{"compound": "NaInTe2", "space_group": "I4/mcm", "method": "PBEsol+D3(BJ)", "effective mass of electrons [m0]": 0.24}
{"compound": "InGaSe2", "space_group": "I4/mcm", "system": "+0.8% uniaxial strain along [100]", "method": "DFT (LDA)", "unit-cell edge length c [angstrom]": 6.202, "ρ_calc [g/cm^3]": 6.025, "average distance from each atom to its closest neighbor [angstrom]": 2.590, "min. In–1NN distance [angstrom]": 3.101, "largest In–ligand distance in the first coordination shell [angstrom]": 3.299, "experimental value": "unstrained InGaSe2 (I4/mcm): a = 8.051, c = 6.317 Å (X-ray diffraction)"}